DFT results

NiAs-type CrTe(10-10) slab (space group P63/mmc), 7.1 Å film by DFT (PBE) → net magnetic moment 2.0 μB/atom
TiMo2TaS8 (space group Pmm2), neutral S-on-Mo antisite (site 1 of 2), 24-atom cell by rev-vdW-DF2 → density of states within about 0.4 eV of the Fermi level 0.464 states/eV per atom
2H-ZnS(11-20) slab, 7.7 Å film by DFT (PBE) → ionization energy 6.2 eV; vs measured: ZnS (phase not stated): ionisation energy 7.5 eV
CoNiCu(100) slab (space group C2/m), 18.3 Å film by PET-OMat-S (machine-learned potential) → surface energy 2.2 J/m2
TiWN2 (space group Pmm2), point defect Ti_W⁰, 32-atom cell by DFT (PBEsol) (remark: doubtful) → net spin moment of the cell 0.301 μB, largest spin moment on one atom 0.074 μB
Ta3Nb (space group Fm-3m) by WC (remark: doubtful: it includes the strain energy of another functional's geometry) → energy of mixing from Nb and Ta in the Im-3m structure -0.444 meV/atom
HfTaC2(11-20) slab (space group R-3m), 4.8 Å film by SevenNet-0 (machine-learned potential) → surface energy 3.2 J/m2
Bi2Sb2SeS3Te2, point defect S_Sb⁰ (3-fold site) in a sheet, 20-atom cell, from the pure elements by DFT (PBE) → formation energy 1.2 eV
MgSnN2 (space group P3m1), under -2% of biaxial strain in the (0001) plane by PBE0 → theoretical widest gap near the Fermi level 1.454 eV, theoretical gap between filled and empty levels 1.454 eV; vs measured: unstrained MgSnN2 (alloy, Fm-3m): band gap 2.3 eV
TaWGe2Si2(100) slab (space group C2/m), 8.2 Å film by r2SCAN meta-GGA → density of states within about 0.2 eV of the Fermi level 0.631 states/eV per atom
CaC2-I(110) slab, 10.8 Å film by HSE06@PBE → theoretical band gap 2.8 eV
InGa2Sn3 (space group I-4m2) by DFT-LDA → formation energy 0.1 eV/atom
paratellurite (TeO2), point defect V_Te⁰, 24-atom cell, Te-rich by PBE+D3 → formation energy 6.4 eV
WS2 (space group Pmn21), 2D slab, 1 layer by PBE+D3(BJ) → density of states within about 0.2 eV of the Fermi level 0.215 states/eV per atom
Mn4Se3Te (space group Amm2), sheet, 2 layers by PBE+D3(BJ) → mean distance to the nearest neighbour 2.391 Å, height between the outermost atoms 9.271 Å, mean spacing of the layers 5.895 Å
Hf2ZrSe6 (space group C2/m), sheet, 1 layer by PBE0@PBE → ionization energy 6.2 eV
CuInTe2 (space group C2/m) by PET-OMAD-S (machine-learned potential) → volume 24 Å³/atom; vs measured: CuInTe2 (I-42d): volume 29.33 Å³/atom (diffraction)
CuAu-ordered AlInAs2 (space group P-4m2) by HSE03 (remark: doubtful: it includes the strain energy of another functional's geometry) → energy of mixing from InAs and AlAs in the F-43m structure 13.53 meV/atom
Hf2GaSi(100) slab (space group Pmn21), 5.6 Å film by DFT (PBE) (remark: doubtful: it includes the strain energy of another functional's geometry) → surface energy 1.9 J/m2
Na3AgLi4S4 (space group P-43m) by HSE06 hybrid DFT (remark: doubtful: it includes the strain energy of another functional's geometry) → energy of mixing from NaLiS and AgLiS in the F-43m structure 0.510 meV/atom
La2AgCuSb4 (space group P-4m2), point defect Ag_Sb⁰ (site 2 of 3), 32-atom cell, from the pure elements by PBE+D3 (remark: doubtful: it includes the strain energy of another functional's geometry) → formation energy 0.7 eV
WMoSe4 (space group C2/m), point defect Bi_Mo, 1 in 4 by HSE06 hybrid DFT → largest spin moment on one atom 0.480 μB
ZnO, (10-10) surface slab, about 8 Å thick, with Se for the outermost O by AM05 → work function 4.1 eV
SnTiSiO6 (space group P1) by DFT (PBEsol) (remark: doubtful: it includes the strain energy of another functional's geometry) → energy of mixing from SnSi2O6 and SnTi2O6 in the C2 structure -0.108 meV/atom
Ta3Nb2C5 (space group Cm) by PW91 (remark: doubtful: it includes the strain energy of another functional's geometry) → formation energy -0.2 eV/atom
Al2In3GaSe6, 2D slab by PBE+D3(BJ) (remark: doubtful) → ionization energy 5.7 eV
L11 CuNi(11-20) slab (space group R-3m), 8.7 Å film by DFT (PBEsol) → surface energy 2.4 J/m2
NaCl-type CsCl(110) slab, 17.5 Å film by DFT (PBE) → ionization energy 5.5 eV; vs measured: CsCl (Pm-3m): ionisation energy 7.71 eV (photoelectric threshold)
GeSi2N4(100) slab (space group P21/m), 13.5 Å film by DFT (PBEsol) → electron affinity 5.7 eV
Ta3TiC4 (space group Pm-3m), point defect Cl_C (next to 6 Ta), 1 in 16 by r2SCAN meta-GGA → lattice constant a 4.487 Å, mean distance from the doped site to its 6 nearest neighbours 2.489 Å, change in volume per atom 3.716 %
β-GaSe, 2D slab, 4 layers by MACE-MPA-0+D3(BJ) (machine-learned potential) → cleavage energy 0.3 J/m2
NiCo2SiGe (space group P3m1), (11-20) surface, 7.6 Å film by rSCAN → work function 4.9 eV